Calculated properties

Task: estimate the PET-OMat-S (machine-learned potential) result for rhombohedral TiNb₅B₃ (R3).
Answer: mean atomic volume 14.7 Å^3/atom

Task: estimate the rVV10 result for tetragonal AgPbOBr (P4/nmm) (at 2 GPa).
Answer: mean atomic volume 24.8 Å^3/atom

Q: What does r2SCAN give for trigonal MnIr₃Al₂ (P3̄m1) (at 5 GPa)?
A: The mean atomic volume is 13.4 Å^3/atom.

Q: What does MACE-MPA-0 (machine-learned potential) give for tetragonal La₃Mn₂N₃P₂ (I4/mmm)?
A: The mean atomic volume is 15.5 Å^3/atom.

Task: estimate the LDA result for Hg2PoTe (P4/mmm).
Answer: mean atomic volume 27.8 Å^3/atom

Task: estimate the r2SCAN result for rhombohedral Hf₅Al₂C₃ (R3̄m).
Answer: mean atomic volume 15.7 Å^3/atom

Task: estimate the HSEsol result for trigonal AgNi₃Cu₂ (P3̄m1) (remark: doubtful: the cell isn't fully relaxed).
Answer: mean atomic volume 12.3 Å^3/atom

Task: estimate the PBEsol result for orthorhombic CaLaAuSSe₂ (Cmcm).
Answer: mean atomic volume 23.9 Å^3/atom

Task: estimate the PBEsol result for NbCoNO (P4/nmm).
Answer: mean atomic volume 9.2 Å^3/atom

Task: estimate the r2SCAN result for Ga2Se2Te (I41md) (+0.75% biaxial strain in the (001) plane).
Answer: mean atomic volume 29.4 Å^3/atom
Measurements on unstrained Ga2Se2Te (I41md) find a volume of 28.26 Å³/atom (diffraction).

Q: What does HSE06 give for monoclinic LiGaSnSe₄ (C2)?
A: The mean atomic volume is 26.9 Å^3/atom.

Task: estimate the r2SCAN result for cubic YReNi₄ (F4̄3m).
Answer: mean atomic volume 13.5 Å^3/atom

Q: What does r2SCAN give for trigonal Hg₃ZnS₂Se₂ (P3m1) (-0.5% uniaxial deformation along [11̄00])?
A: The mean atomic volume is 26.1 Å^3/atom.

Q: What does PBEsol give for rhombohedral Mg₇SnO₈ (R3̄m)?
A: The mean atomic volume is 10.0 Å^3/atom.

Task: estimate the PBEsol result for VMnIrRh (Pmmm) (+1.5% biaxial strain in the (001) plane) (remark: doubtful).
Answer: mean atomic volume 13.1 Å^3/atom

Task: estimate the PET-OMAD-S+D3(BJ) (machine-learned potential) result for orthorhombic BNH₅Br (Cmc2₁).
Answer: mean atomic volume 10.0 Å^3/atom

Task: estimate the PBEsol result for trigonal Hg₂Cd₄S₃Se₃ (P3m1) (at 3 GPa).
Answer: mean atomic volume 25.4 Å^3/atom

Task: estimate the PBEsol result for monoclinic Pt₃Si (biaxially strained by +1.5% in the (001) plane).
Answer: mean atomic volume 14.8 Å^3/atom

Q: What does HSE06+D3 give for triclinic C₈H₁₂S₄ (P1̄) (at 0.5 GPa)?
A: The mean atomic volume is 10.8 Å^3/atom.

Task: estimate the rVV10 result for trigonal NbWMoSe₆ (P3m1).
Answer: mean atomic volume 21.7 Å^3/atom

Task: estimate the PET-MAD-S 1.6 (machine-learned potential) result for tetragonal Sr₂MgPd₄Sb₃ (P4̄m2) (biaxially strained by +1.2% in the (100) plane).
Answer: mean atomic volume 23.1 Å^3/atom

Q: What does PET-OMat-S (machine-learned potential) give for trigonal HfNbCGe (P3̄m1) (biaxially strained by -2.4% in the (112̄0) plane)?
A: The mean atomic volume is 14.8 Å^3/atom.

Q: What does PBEsol give for monoclinic HgGeZn₂Te₄ (C2/m)?
A: The mean atomic volume is 24.3 Å^3/atom.

Q: What does mBEEF give for Ba4SbTe2I (I4/mmm)?
A: The mean atomic volume is 45.5 Å^3/atom.